Calculated properties

DFT-r2SCAN predicts that ordered Zr0.75Ti0.25O2 (Amm2, #38) has a mean atomic volume of 11.0 Å3/atom.
DFT-PBE predicts that ferroelectric LN (R3c, #161) (ε_[11-20] = -0.5%, uniaxial) has a mean atomic volume of 10.9 Å3/atom. When unstrained LiNbO3 (R3c) is measured, the volume is 10.62 Å³/atom (293 K, diffraction).
DFT-PBEsol predicts that CuMn2AsSe4 (Cm, #8) has a mean atomic volume of 22.5 Å3/atom.
MACE-MPA-0 (machine-learned potential) predicts that CdHg3Se2Te2 (Pm, #6) ((001) in-plane biaxial strain of -3.6%) has a mean atomic volume of 32.3 Å3/atom.
DFT (LDA) predicts that GaP (R-3m) has a mean atomic volume of 20.1 Å3/atom. In experiments on GaP (F-43m), the volume is 20.24 Å³/atom (diffraction).
DFT-r2SCAN predicts that ordered PbGe0.5Si2.5 (Cm, #8) (ε_[010] = -1%, uniaxial) has a mean atomic volume of 24.5 Å3/atom.
DFT-PBE gives Zr5Bi3Sb (P63/mcm, #193) a mean atomic volume of 23.6 Å3/atom.
DFT-PBEsol predicts that dipotassium monofluorophosphate (Pnma, #62) (ε_[100] = -1.2%, uniaxial) has a mean atomic volume of 16.1 Å3/atom. In experiments on unstrained K2PO3F (Pnma), the volume is 16.29 Å³/atom (diffraction).
PBE+U predicts that K2HgNiF6 (Fm-3m, #225) has a mean atomic volume of 16.2 Å3/atom.
PET-OMAD-S+D3(BJ) (machine-learned potential) gives K4ZnP2 (C2221, #20) ((001) in-plane biaxial strain of +1.5%) a mean atomic volume of 28.9 Å3/atom. Experiment gives unstrained K4ZnP2 (R-3m) a volume of 34.53 Å³/atom (diffraction).
PET-OMat-S (machine-learned potential) gives MoNbSi2 (R-3m, #166) a mean atomic volume of 16.4 Å3/atom.
GFN1-xTB (tight binding) predicts that Ti4C3 (R3m, #160) (ε_[0001] = +2%, uniaxial) has a mean atomic volume of 11.2 Å3/atom.
DFT-PBEsol gives Nb2CrSi6 (C222) a mean atomic volume of 13.5 Å3/atom.
EAM (force field) predicts that Cu3Al5 (Pmm2, #25) has a mean atomic volume of 13.5 Å3/atom.
RPBE predicts that Ga4Al2P5As (Cm, #8) has a mean atomic volume of 22.1 Å3/atom.
LAK gives ordered In0.5Al0.5N (P4/mmm, #123) a mean atomic volume of 10.9 Å3/atom.
DFT-PBEsol gives ordered Zr0.5Ti0.5Si (Pmmm, #47) a mean atomic volume of 15.8 Å3/atom.
DFT-PBE gives cubic germanium monotelluride a mean atomic volume of 27.6 Å3/atom. In the lab, it shows a volume of 27.27 Å³/atom (diffraction).
CHGNet 0.3.0+D3(BJ) (machine-learned potential) gives BST 50/50 (Amm2, #38) ((010) in-plane biaxial strain of -0.5%) a mean atomic volume of 12.5 Å3/atom.
PET-OMat-S (machine-learned potential) gives Sc5AlN6 (C2/m, #12) ((001) in-plane biaxial strain of -1%) a mean atomic volume of 10.9 Å3/atom.
MS2 gives TiHfCN (P4/mmm, #123) ((001) in-plane biaxial strain of -2%) a mean atomic volume of 10.5 Å3/atom.
SevenNet-l3i5 (machine-learned potential) predicts that SnSi3O8 (C2) has a mean atomic volume of 16.5 Å3/atom.
DFT (LDA) predicts that Al3P2As (P3m1, #156) (ε_[0001] = -0.75%, uniaxial) has a mean atomic volume of 20.7 Å3/atom.
DFT-PBE predicts that zinc silicon diphosphide (Fdd2, #43) has a mean atomic volume of 19.4 Å3/atom.
GFN1-xTB (tight binding) gives ZrMoS5 (Pm, #6) (under 4 GPa pressure) a mean atomic volume of 21.5 Å3/atom.
DFT-PBEsol gives ordered Hf0.5Zr0.5Se2 (R-3m, #166) (under 6 GPa pressure) a mean atomic volume of 19.7 Å3/atom.
PET-MAD-S 1.6 (machine-learned potential) gives HfWTi2O8 (Pmm2, #25) ((001) in-plane biaxial strain of -1.5%) a mean atomic volume of 16.8 Å3/atom.
AM05 gives V6OsGe (Pm-3, #200) a mean atomic volume of 13.1 Å3/atom.
DFT-PBEsol predicts that RuFeTe4 (P2/m) (+1% uniaxial strain along [010]) has a mean atomic volume of 21.6 Å3/atom.
MACE-MPA-0 (machine-learned potential) predicts that LaYLu2O6 (R32) (at 8 GPa) has a mean atomic volume of 13.7 Å3/atom.
DFT-PBEsol predicts that calcite-type ferrous carbonate ((11-20) in-plane biaxial strain of -2%) has a mean atomic volume of 9.2 Å3/atom. When unstrained FeCO3 (R-3c) is measured, the volume is 9.76 Å³/atom (diffraction).
DFT-PBE gives MgCdZnO3 (P3m1) (-1.5% uniaxial strain along [1-100]) a mean atomic volume of 11.0 Å3/atom.